Computed values

* Mo3Ti4, (10-11) surface slab, about 11 Å thick ({433} on the underlying cubic axes), with Hf for the outermost Ti: HSE06 E_vac − E_F 2.95 eV
* SiC in P3m1, #156, Rh(Si) center (site 5 of 5), 1 in 20: HSE06 (remark: doubtful: it includes the strain energy of another functional's geometry) substitution energy E_sub 4.28 eV
* Mo3WSe4Te4 in Cm, #8, atomically thin sheet, 1 layer: r2SCAN+D3(BJ) (remark: doubtful) E_vac − E_CBM 4.28 eV
* AgCuSbS4 in Imma, neutral Cu-on-Sb antisite, 28-atom cell: v2-sregTM DOS near E_F (about ±0.4 eV) 0.484 states/eV per atom
* Al2Se2S3 in C2/m, #12: rev-vdW-DF2 hole effective mass (harmonic mean over directions) 0.397 m₀, G_VRH 15.44 GPa, Young's modulus (Voigt–Reuss–Hill average) 38.21 GPa, max. Γ phonon freq. (computed cell) 473.4 cm-1, isotropic Poisson ratio (VRH) 0.238
* Au3CuNi10Ir2 in Pmmm, #47: PBEsol alloy formation enthalpy from the Immm parent compounds IrNi5Cu2 and IrNi5Au2 4.444 meV per atom
* RuCoNiAl in I-4m2: MACE-MPA-0 (machine-learned potential) atomic volume 12.3 A^3/atom
* PtCaSiGe2 in I4mm, #107: PBEsol single-crystal elastic constant C33 147.9 GPa, single-crystal elastic constant C44 38.70 GPa, isotropic Poisson ratio (VRH) 0.350, longitudinal wave velocity of the polycrystalline aggregate 4.448 km s⁻¹, transverse acoustic velocity v_T in polycrystalline form 2.136 km s⁻¹, Debye temperature derived from elastic moduli 269.1 K
* Cu2Zr2GeSiAs2 in P-4m2, #115: r2SCAN DOS near E_F (about ±0.4 eV) 0.181 states/eV per atom
* Te in Pm-3m, #221: r2SCAN unit-cell parameter a 3.190 Å
* TaNi6Cu5 in P2/m, neutral Ta-on-Cu antisite (next to 3 Cu, 8 Ni and 1 Ta), 24-atom cell: PBEsol DOS near E_F (about ±0.4 eV) 0.550 states/eV per atom
* SnTiSe4 in P-1, #2, Hf(Sn) center, 1 in 4: PET-OMat-S (machine-learned potential) (remark: doubtful: it includes the strain energy of another functional's geometry) substitution energy E_sub -3.07 eV
* Ag2BaGeS4 in I222, #23: LDA computed band gap E_g 0.42 eV; vs experiment: Ag2BaGeS4 (I-42m): optical gap 2.02 eV (at room temperature, by diffuse reflectance, on a polycrystalline sample)
* CrHf2N3 in Immm, #71: r2SCAN enthalpy of formation -1.50 eV atom⁻¹
* Zn2SrGe2 (100) surface in P4/nmm, #129, 6.5 Å film: PBEsol E_vac − E_F 4.03 eV
* CdAs2 in I4_122, #98, Li(Cd) center, 1 in 8: PBEsol substitution energy E_sub -0.19 eV
* Pb3S2Br2, (001) surface slab, about 8 Å thick (on the ordered crystal's own axes), with I for the outermost Br: HSE06 computed E_g^dir 2.337 eV
* AgY4 (101) surface in I4/mmm, #139, 6.9 Å film: r2SCAN average nearest-neighbor distance 3.090 Å, film thickness (nucleus to nucleus) 5.436 Å, shortest interatomic distance 2.844 Å
* Ni2SiO4 spinel: PBEsol+U max. atomic spin moment m_s 1.793 μB; vs experiment: Ni2SiO4 (Pnma): ordered moment 2.08 μB (for Ni, the larger of two sites' moments, at 2 K, by neutron diffraction, on a powder)
* CoZr2S4 in Cm, #8: r2SCAN total magnetic moment per atom 0.14 μB/atom
* Sc6O5 in C2/m, neutral O vacancy (site 2 of 3), 33-atom cell, O-rich: HSE06 (remark: doubtful: it includes the strain energy of another functional's geometry) E_f 5.81 eV
* Rh2V3Ta3 in R32, #155, v(Ta) (q = 0) center, 32-atom cell: r2SCAN DOS near E_F (about ±0.4 eV) 0.879 states/eV per atom
* HfMnSb2 (10-10) surface in P-3m1, #164, 6.9 Å film: HSE12 DOS near E_F (about ±0.2 eV) 0.324 states/eV per atom, near-E_F spin polarization 11.68 %, max. atomic spin moment m_s 4.297 μB
* Cd2STe in P3m1, As substituting for S (site 2 of 3), 1 in 9: PBEsol computed largest gap near E_F 0.286 eV, computed E_LUMO − E_HOMO 0.000 eV